Calculated properties

With Stillinger-Weber (force field), we obtain for Cd₂SSe (P3m1) (at 0.5 GPa) (remark: without LO-TO splitting) a highest-frequency Γ mode without LO–TO splitting of 366 cm⁻¹.
With rVV10, we obtain for a sheet of GeSb2S2Te2 (remark: without LO-TO splitting) a highest-frequency Γ mode without LO–TO splitting of 231 cm⁻¹.
Calculations on 2H-SiGe (+2.4% biaxial strain in the (0001) plane) with LDA (remark: without LO-TO splitting) yield a highest-frequency Γ mode without LO–TO splitting of 404 cm⁻¹. In experiments on Si0.5Ge0.5 (diamond-type random alloy, Fd-3m), the highest zone-centre phonon is 490 cm⁻¹ (film, 300 K, Raman scattering).
Calculations on MgCdSSe (P3m1) (+1.5% biaxial strain in the (0001) plane) with PBE (remark: without LO-TO splitting) yield a highest-frequency Γ mode without LO–TO splitting of 315 cm⁻¹.
With PET-OMat-S (machine-learned potential), we obtain for Ir₂PtCoSi₄ (Pm) (remark: without LO-TO splitting) a highest-frequency Γ mode without LO–TO splitting of 449 cm⁻¹.
Calculations on InOBr (Pmmn) (+1.5% uniaxial strain along [010]) with PET-OMat-S+D3(BJ) (machine-learned potential) (remark: without LO-TO splitting) yield a highest-frequency Γ mode without LO–TO splitting of 580 cm⁻¹.
Calculations on MgSrO₂ (R-3m) with LDA (remark: without LO-TO splitting) yield a highest-frequency Γ mode without LO–TO splitting of 501 cm⁻¹.
Calculations on wurtzite CdS with MACE-MPA-0 (machine-learned potential) (remark: without LO-TO splitting) yield a highest-frequency Γ mode without LO–TO splitting of 274 cm⁻¹. As measured, CdS (F-43m) has a highest zone-centre phonon of 246 cm⁻¹ (film, 4.1 nm, 100 K, in situ resonant Raman).
With PBEsol, we obtain for BiMg (P-6m2) (-2% biaxial strain in the (0001) plane) (remark: without LO-TO splitting) a highest-frequency Γ mode without LO–TO splitting of 199 cm⁻¹.
With MACE-MPA-0 (machine-learned potential), we obtain for Al₃P₂As (P3m1) (remark: without LO-TO splitting) a highest-frequency Γ mode without LO–TO splitting of 430 cm⁻¹.
Calculations on KBiO2 (R-3m) with PET-MAD-S 1.6 (machine-learned potential) (remark: without LO-TO splitting) yield a highest-frequency Γ mode without LO–TO splitting of 408 cm⁻¹.
With PET-OMat-S (machine-learned potential), we obtain for InCo₆ScN₂ (P4/mmm) (remark: without LO-TO splitting) a highest-frequency Γ mode without LO–TO splitting of 588 cm⁻¹.
Calculations on wurtzite SiC with r²SCAN (remark: without LO-TO splitting) yield a highest-frequency Γ mode without LO–TO splitting of 847 cm⁻¹. When SiC (3-layer polytype, F-43m) is measured, the highest zone-centre phonon is 795 cm⁻¹ (Raman).
With PBE, we obtain for Ag₂CdGe (Fm-3m) (remark: without LO-TO splitting) a highest-frequency Γ mode without LO–TO splitting of 112 cm⁻¹.
With AM05, we obtain for B2 TlMg (+1.5% biaxial strain in the (001) plane) (remark: without LO-TO splitting) a highest-frequency Γ mode without LO–TO splitting of 151 cm⁻¹.
Calculations on InAl₃Sb₄ (P-43m) with PBE (remark: without LO-TO splitting) yield a highest-frequency Γ mode without LO–TO splitting of 311 cm⁻¹.
Calculations on B2 AlRu (+1% biaxial strain in the (111) plane) with PBE (remark: without LO-TO splitting) yield a highest-frequency Γ mode without LO–TO splitting of 317 cm⁻¹.
With PBE, we obtain for GaY₃N₄ (P3m1) (at 16 GPa) (remark: without LO-TO splitting) a highest-frequency Γ mode without LO–TO splitting of 748 cm⁻¹.
Calculations on Li₃InO₂ (R-3m) (at 7.5 GPa) with PET-OMat-S (machine-learned potential) (remark: without LO-TO splitting) yield a highest-frequency Γ mode without LO–TO splitting of 887 cm⁻¹.
With MACE-MPA-0 (machine-learned potential), we obtain for Pb2SeTe (P4mm) (remark: without LO-TO splitting) a highest-frequency Γ mode without LO–TO splitting of 100 cm⁻¹.
Calculations on ZnHgTe₂ (P3m1) (+1.5% uniaxial strain along [0001], other dimensions held) with Stillinger-Weber (force field) (remark: without LO-TO splitting) yield a highest-frequency Γ mode without LO–TO splitting of 262 cm⁻¹.
With rev-vdW-DF2, we obtain for PtGe (P6₃mc) (remark: without LO-TO splitting) a highest-frequency Γ mode without LO–TO splitting of 251 cm⁻¹.
Calculations on zincblende GaSb (+3% biaxial strain in the (001) plane) with MACE-MPA-0 (machine-learned potential) (remark: without LO-TO splitting) yield a highest-frequency Γ mode without LO–TO splitting of 193 cm⁻¹. As measured, GaSb (F-43m) has a highest zone-centre phonon of 226 cm⁻¹ (by Raman scattering, on a bulk sample).
With PBE, we obtain for B1 ZrN (remark: without LO-TO splitting) a highest-frequency Γ mode without LO–TO splitting of 477 cm⁻¹.